Within PBEsol, SbTaO₄ in Cmmm, orthorhombic (remark: doubtful) is found to have a hole effective mass (harmonic mean over directions) of 1.365 m_0.

Cs2RbI3 in I4/mmm was studied in r²SCAN+D4+SOC (remark: doubtful: it includes the strain energy of another functional's geometry), where its enthalpy of formation equals -1.90 eV atom⁻¹.

VBrCl in Cm, monoclinic (at p = 2 GPa) was studied in r²SCAN+D3(BJ), where its magnetic moment per atom equals 0.00 μB per atom.

Ga₃NO₃ in P6₃/m, hexagonal (+2.4% (10-10) biaxial strain) was studied in PBEsol, where its E(ε) − E(0) equals 9.341 meV/atom and its mean biaxial stress (tension positive) equals 4.860 GPa.

Sn₂WFe in P2₁, monoclinic (+2.4% (010) biaxial strain, out-of-plane dimension fixed) was studied in PBE (remark: doubtful), where its E(ε) − E(0) equals 15.27 meV/atom.

Experimentally, SiO2 (P3221) has a C33 of 105.75 GPa (α-quartz, single crystal, 293 K, ultrasonic), a C44 of 58.2 GPa (α quartz, single crystal), a longitudinal speed of sound of 6.04 km/s (quartz), a transverse speed of sound of 4.09 km/s (295 K, Voigt-Reuss-Hill average of measured elastic constants) and a Debye temperature of 602 K (hexagonal, from elastic constants, from elastic data). low quartz (SiO₂) was studied in PBEsol, where its C33 equals 92.83 GPa, its C44 equals 52.88 GPa, its longitudinal wave velocity of the polycrystalline aggregate equals 5.690 km s⁻¹, its S-wave velocity of the polycrystalline material equals 3.894 km s⁻¹ and its Debye temperature derived from elastic moduli equals 539.5 K.

PtSi in Pmmn (on the lattice of NiSi) was studied in MS2, where its density of states N(E) averaged over approximately E_F ± 0.2 eV equals 0.095 states/eV per atom.

Within MACE-MPA-0 (machine-learned potential), Ti₃CaBa₂O₉ in Cmmm, orthorhombic is found to have an average volume per atom of 12.7 Å³/atom.

As measured, unstrained Sn (Fd-3m) has a volume of 34.19 Å³/atom (diffraction). α-Sn in Fd-3m (-0.8% uniaxial strain along [001]) was studied in PET-OMAD-S (machine-learned potential), where its average volume per atom equals 34.7 Å³/atom.

ZrAl₂MgO₆ in R32, rhombohedral was studied in LDA, where its average volume per atom equals 9.2 Å³/atom.

Within PW91, ZrHf₃O₈ in I-42m, tetragonal (uniaxial strain ∥ [001]: -3%, transverse dimensions constant) (remark: doubtful) is found to have a hole effective mass (harmonic mean over directions) of 1.520 m_0.

SnHfO₄ in Cmmm, orthorhombic (+2.4% (001) biaxial strain, out-of-plane dimension fixed) was studied in LAK, where its theoretical E_g equals 3.00 eV.

Within TPSS, Cr₂NbSi₆ in C222, orthorhombic (-1% (001) biaxial strain) is found to have a density of states N(E) averaged over approximately E_F ± 0.2 eV of 0.457 states/eV per atom.

Within PET-OMAD-S (machine-learned potential), Ag3Cu3Sn2 in Pmm2 (remark: without LO-TO splitting) is found to have a highest optical phonon frequency at Γ of 192 cm^-1.

Sn₄AlInC₂ in P-6m2, hexagonal was studied in SevenNet-0 (machine-learned potential), where its enthalpy of formation equals 0.73 eV atom⁻¹.

Within PET-OMat-S+D3(BJ) (machine-learned potential), Zr2TiSnS8 in C2/c is found to have a bulk elastic modulus of 46 GPa.

VLuCa₂O₆ in P2₁/c, monoclinic was studied in PBE+U, where its enthalpy of formation equals -3.26 eV atom⁻¹.

MnSnTi2O6 in R3 (on the lattice of MnCoTi2O6) was studied in LDA, where its magnetic moment per atom equals 0.50 μB per atom.

wurtzite InSb (shear strain of +2.25% between the [1-100] and [11-20] directions) was studied in PBE, where its E(ε) − E(0) equals 0.985 meV/atom and its shearing stress equals 0.411 GPa.

Within LDA, Ge₂SSe in Amm2, orthorhombic is found to have an average volume per atom of 20.4 Å³/atom.

Within r2SCAN, Zn₃S₂Te in I-4m2, tetragonal (-3% (001) biaxial strain) is found to have an E(ε) − E(0) of 11.45 meV/atom and a mean biaxial stress (tension positive) of -2.829 GPa.

Within r2SCAN, Ga₈Ca₃ in Immm, orthorhombic (+1% (001) biaxial strain) is found to have a maximum first-shell Ca–neighbour separation r_max of 3.412 angstrom and a strain perpendicular to the (001) plane of -0.435 %.

Within MACE-MPA-0 (machine-learned potential), Sc₂O₂Se in I4/mmm, tetragonal is found to have an average volume per atom of 14.9 Å³/atom.

Within LDA, SnWSe₄ in P-6m2, hexagonal (-2.4% (0001) biaxial strain) (remark: doubtful) is found to have an E(ε) − E(0) of 7.813 meV/atom.

Within PET-OMat-S (machine-learned potential), tetragonal ZrO₂ (shear strain of +4.5% between the [001] and [100] directions) is found to have an E(ε) − E(0) of 1.205 meV/atom and a shearing stress of 0.695 GPa.

ZrSiO₄ in P-4m2, tetragonal (with the lattice vectors of ZrTiO₄) was studied in PBE, where its hole effective mass (harmonic mean over directions) equals 0.666 m_0.

infinite-layer CoCaO₂ in P4/mmm, tetragonal was studied in PBE, where its average volume per atom equals 11.7 Å³/atom.

SnSiC₂ in P-4m2, tetragonal (-1.5% (110) biaxial strain) was studied in MACE-MPA-0 (machine-learned potential), where its lowest zone-center optical phonon frequency (negative if imaginary) equals 195.1 cm^-1.

Within WC, FeTaS4 in P-6m2 (+4.5% biaxial strain in the (0001) plane, other dimensions held) is found to have a magnetic moment per atom of 0.28 μB per atom.

Within r²SCAN+D3(BJ), AlBNAs in P-6m2 is found to have a lowest zone-center optical phonon frequency (negative if imaginary) of 65.64 cm^-1.

As measured, In0.5Ga0.5N (alloy, wurtzite, P63mc) has a band gap of 1.75 eV (film, 295 K, optical absorption). Within PBEsol, GaInN₂ in Cm, monoclinic (uniaxial strain ∥ [001]: +1.5%) is found to have a theoretical E_g of 0.50 eV.

Within GFN1-xTB (tight binding), Ag₂BrI in C2/m, monoclinic (shear strain of +3.6% between the [010] and [100] directions) (remark: doubtful) is found to have a hole effective mass (harmonic mean over directions) of 0.479 m_0.